Computed values

Crystal  Space group  System  experimental value  Theory  Remark  Atomic volume [Å³ per atom]
Al1 Ga1 N1 P1  P3m1  -  -  PBE  -  15.4
ε-Ag3Sn  Pmmn  +1.6% uniaxial strain along [001]  unstrained Ag3Sn (Pmmn): volume = 18.49 Å³/atom (diffraction)  PET-MAD-S 1.6 (machine-learned potential)  -  18.9
HfSiO4  F-43m  -  HfSiO4 (I41/amd): volume = 10.73 Å³/atom (diffraction)  PBE  -  23.8
C3 Nb1 Ta2  P-62m  at 10 GPa  -  PET-OMat-S (machine-learned potential)  -  11.3
Hg2SSe  R-3m  -  -  PET-OMat-S (machine-learned potential)  -  23.1
stannane  Pban  -  -  PBEsol+D3(BJ)  -  13.0
Ni  Im-3m  -  Ni (Fm-3m): volume = 10.94 Å³/atom (diffraction)  MEAM (force field)  -  10.9
CsAuSe  Cmcm  -  volume = 35.34 Å³/atom (diffraction)  MACE-MPA-0 (machine-learned potential)  doubtful: it relaxed to a cell whose proportions differ from the given one's by over 8%  38.8